According to DFT (LDA), V2Pt3 (space group I4/mmm, No. 139) has a density of electronic states g(E) within roughly 0.2 eV on either side of the Fermi level of 0.677 states/eV per atom.

According to DFT (LDA), ZrMoGe4 (space group Cmmm, No. 65) has a density of electronic states g(E) within roughly 0.2 eV on either side of the Fermi level of 0.391 states/eV per atom.

At the DFT-r2SCAN level, SiSn (space group P-4m2, No. 115) shows a lowest optical phonon frequency at Γ (imaginary shown as negative) of 43.34 cm^-1, a mean phonon thermal conductivity κph at a temperature of 300 K of 17.77 W m-1 K-1, a lattice thermal conductivity perpendicular to the c axis at room temperature of 21.02 W m-1 K-1 and a κl,avg (300 K, no isotope scattering) of 19.22 W m-1 K-1.

According to DFT-PBEsol, Mg3Zn3SSe2Te3 (space group Pm) has a mean atomic volume of 27 Å³/atom.

At the HSE12s level, LaCu2GeSi (space group I4mm, No. 107) shows a calculated energy gap of 0.0 eV.

According to PET-MAD-S 1.6+D3(BJ) (machine-learned potential), B4N3P (space group Pm) has a lowest optical phonon frequency at Γ (imaginary shown as negative) of 322.0 cm^-1.

According to PET-OMat-S (machine-learned potential), TiPd2In (space group Fm-3m) has a ΔHf of -0.6 eV atom⁻¹.

At the DFT-r2SCAN level, RbGaH4 (space group F-43m, No. 216) shows a lattice parameter a of 7.550 Å, a ρ_calc of 2.458 g/cm3, a mean NN distance of 1.841 Å, a min. Rb–1NN distance of 3.140 Å and a maximum first-shell bond length around rubidium of 3.140 Å.

At the DFT-r2SCAN level, Y3Au2Zn (space group P4/mmm, No. 123) shows a density of electronic states g(E) within roughly 0.2 eV on either side of the Fermi level of 0.578 states/eV per atom, a free-carrier plasma energy averaged over all directions of 4.447 eV, an unscreened plasma energy in the basal plane of 4.529 eV, a Drude plasma frequency for light polarized along c of 4.277 eV, a ρ0λ averaged over transport directions of 14.16 10⁻¹⁶ Ω m² and a (ρλ)_ab of 13.52 10⁻¹⁶ Ω m².

At the SevenNet-l3i5 (machine-learned potential) level, CaAuAs (space group P63mc, No. 186) shows a G_Hill of 19.23 GPa, an E_VRH of 51.26 GPa, an elastic tensor component C11 of 116.5 GPa, an elastic tensor component C12 of 81.25 GPa, an elastic tensor component C13 of 23.87 GPa and an elastic tensor component C33 of 48.37 GPa.

At the r2SCAN-L level, Ga2Al2N3As (space group P3m1, No. 156) (under 5 GPa pressure) shows a mean atomic volume of 13 Å³/atom.

According to DFT-PBEsol, CaCu2Al3 (space group P6/mmm, No. 191) has a ρ(300 K) of 9 μΩ cm.

At the DFT-PBEsol level, ZrO2 (space group C2/m) shows a mean atomic volume of 15 Å³/atom. Experimentally, ZrO2 (P21/c) has a volume of 11.88 Å³/atom (diffraction).

At the HSE12s level, GaMoO4F (space group P4/nmm, No. 129) (under 12 GPa pressure) (remark: without LO-TO splitting) shows a maximum zone-center phonon frequency (no LO-TO splitting) of 1107 cm^-1.

At the DFT-PBEsol level, Lu2MnCo2 (space group Immm, No. 71) shows a net magnetization of 0.5 Bohr magnetons per atom.

At the DFT (LDA) level, CaCd2In (space group Fm-3m) (on the lattice of CaAg2In) shows a density of electronic states g(E) within roughly 0.2 eV on either side of the Fermi level of 0.314 states/eV per atom.

According to DFT-HSE06, BaCdSe2O6 (space group R-3) (on the lattice of BaSrSe2O6) has a mean NN distance of 1.900 Å and an average Cd-site bond length (6 nearest neighbors) of 2.403 Å.

According to DFT-r2SCAN, D022-Mn3Ga (uniaxial strain ε = -1% along [001]) has a net magnetization of 0.5 Bohr magnetons per atom. Experiment gives unstrained Mn3Ga (D0_22, I4/mmm) a saturation moment per atom of 0.1 μB.

According to DFT-PBEsol, BaAlSb2O8 (space group P-3m1, No. 164) (remark: doubtful: the cell is unstable against strain in DFT) has an elastic tensor component C11 of 124.1 GPa, an elastic tensor component C12 of 85.30 GPa, an elastic tensor component C13 of 27.40 GPa, an elastic tensor component C33 of 86.81 GPa and an elastic tensor component C44 of -33.20 GPa.

According to DFT-HSE06, NiNb (space group P21/m) (on the lattice of NiHf) (remark: without LO-TO splitting) has a maximum zone-center phonon frequency (no LO-TO splitting) of 214 cm^-1.

At the PET-OMat-S (machine-learned potential) level, RbCdCl3 (space group P63/mmc, No. 194) (-0.75% (10-10) biaxial strain) (remark: without LO-TO splitting) shows a maximum zone-center phonon frequency (no LO-TO splitting) of 243 cm^-1.

According to DFT-r2SCAN, KZnSO4F (space group C2/c, No. 15) has a mean atomic volume of 13 Å³/atom.

At the HISS level, Cd3ZnSTe3 (space group Amm2, No. 38) shows an electron effective mass m* of 0.15 m0.

According to HSE06+BSE, Lu2O2S (space group P-3m1) (on the lattice of Sc2O2S) has a refractive index at 589 nm including excitonic effects of 2.359.

According to DFT-HSE06, TaNbV2C3 (space group R3m) has a mean atomic volume of 11 Å³/atom.

At the DFT-PBEsol level, HfGaAl (space group Imma) (remark: without LO-TO splitting) shows a maximum zone-center phonon frequency (no LO-TO splitting) of 456 cm^-1.

At the WC level, YNbO4 (space group F-43m) shows a ΔHf of -3.0 eV atom⁻¹.

According to DFT-HSE06, Ta3NbN4O4 (space group P1) has a mean atomic volume of 11 Å³/atom.

At the DFT-PBEsol level, RhCuTe4 (space group P2/m, No. 10) (under 8 GPa pressure) shows a lowest optical phonon frequency at Γ (imaginary shown as negative) of 80.41 cm^-1.

At the DFT-r2SCAN level, LiCaZn4Ga2Al2 (space group C222, No. 21) shows a mean atomic volume of 18 Å³/atom.

According to DFT-r2SCAN, Ba2GaO4 (space group I4/mmm, No. 139) has a ΔHf of -2.4 eV atom⁻¹.

According to DFT-r2SCAN, YIn2Sc3O6 (space group C2/m, No. 12) has a calculated energy gap of 0.0 eV.